Computed values

Q: What does PBE give for SrBiO2I (space group Cmcm) (+1% biaxial strain in the (010) plane)?
A: The cell volume per atom is 24.3 A^3/atom.
In the lab, unstrained SrBiO2I (Cmcm) shows a volume of 22.80 Å³/atom (diffraction).

Q: What does PBEsol give for Ta2GeTe (space group Imm2, no. 44) ((010) biaxial strain, ε = -1.5%)?
A: The cell volume per atom is 18.7 A^3/atom.

Q: What does PET-MAD-S 1.6+D3(BJ) (machine-learned potential) give for Hf2SSe3 (space group P3m1)?
A: The cell volume per atom is 24.4 A^3/atom.

Task: estimate the PET-MAD-S 1.6 (machine-learned potential) result for cubic perovskite potassium tin iodide (space group Pm-3m, no. 221) (under an applied pressure of 6 GPa).
Answer: cell volume per atom 38.0 A^3/atom

Q: What does PBE give for beta-tin nitride (space group P63/m, no. 176) (under uniaxial strain of +1.5% in the [0001] direction)?
A: The cell volume per atom is 17.3 A^3/atom.

Task: estimate the rev-vdW-DF2 result for MnPS3 (manganese phosphorus trisulfide) (space group C2/m, no. 12) (under uniaxial strain of +0.75% in the [010] direction).
Answer: cell volume per atom 20.0 A^3/atom

Q: What does PBEsol+D3(BJ) give for cubic perovskite cesium lead bromide?
A: The cell volume per atom is 39.4 A^3/atom.
When it is measured, the volume is 40.45 Å³/atom (diffraction).

Q: What does PBE give for NbTi3Si2Ge2 (space group Pmmm)?
A: The cell volume per atom is 15.8 A^3/atom.

Task: estimate the SevenNet-l3i5 (machine-learned potential) result for Li2TaNbO6 (space group R3, no. 146) ((0001) biaxial strain, ε = +2%).
Answer: cell volume per atom 11.3 A^3/atom

Task: estimate the PET-MAD-S 1.6 (machine-learned potential) result for SnGe4Si7 (space group Cm, no. 8).
Answer: cell volume per atom 22.1 A^3/atom

Q: What does PET-OMat-S (machine-learned potential) give for Ag2Cd (space group Immm) (-1.2% biaxial strain in the (001) plane)?
A: The cell volume per atom is 18.7 A^3/atom.

Task: estimate the PBEsol result for ZnGeNAs (space group P3m1, no. 156) (under an applied pressure of 7.5 GPa).
Answer: cell volume per atom 15.6 A^3/atom

Q: What does PBEsol give for orthorhombic barium orthosilicate (space group Pnma, no. 62) (under an applied pressure of 4 GPa)?
A: The cell volume per atom is 15.1 A^3/atom.
Experimentally, Ba2SiO4 (Pnma) at ambient pressure has a volume of 15.84 Å³/atom (diffraction).

Q: What does WC give for wurtzite lithium bromide?
A: The cell volume per atom is 24.7 A^3/atom.
Experimentally, LiBr (Fm-3m) has a volume of 20.81 Å³/atom (diffraction).

Q: What does LDA give for InAgS (space group Cmme)?
A: The cell volume per atom is 27.5 A^3/atom.

Q: What does PBEsol give for CdHg4S5 (space group R3m, no. 160)?
A: The cell volume per atom is 25.4 A^3/atom.

Q: What does SevenNet-l3i5 (machine-learned potential) give for TaNbO5 (space group Pm, no. 6)?
A: The cell volume per atom is 14.3 A^3/atom.

Q: What does MS2 give for rock-salt lutetium nitride?
A: The cell volume per atom is 13.1 A^3/atom.
In experiments on it, the volume is 13.53 Å³/atom (diffraction).

Q: What does MACE-MPA-0 (machine-learned potential) give for Mn2FeCo (space group P4/mmm, no. 123)?
A: The cell volume per atom is 11.7 A^3/atom.

Task: estimate the PBE result for rutile germanium dioxide (space group P42/mnm, no. 136) ((001) biaxial strain, ε = -1.5%).
Answer: cell volume per atom 9.6 A^3/atom
Experimentally, unstrained GeO2 (P42/mnm) has a volume of 9.23 Å³/atom (diffraction).

Task: estimate the r2SCAN result for TiV3O8 (space group P2/m, no. 10).
Answer: cell volume per atom 10.0 A^3/atom

Q: What does MACE-MPA-0 (machine-learned potential) give for KTlCl2 (space group P-3m1, no. 164)?
A: The cell volume per atom is 34.1 A^3/atom.

Q: What does PBEsol give for theta-Al2O3 (space group C2/m) (+0.5% uniaxial strain along [010])?
A: The cell volume per atom is 9.5 A^3/atom.
Measurements on unstrained Al2O3 (C2/m) find a volume of 9.37 Å³/atom (diffraction).

Q: What does PBEsol give for Hf3Si3N8 (space group Pm, no. 6)?
A: The cell volume per atom is 13.3 A^3/atom.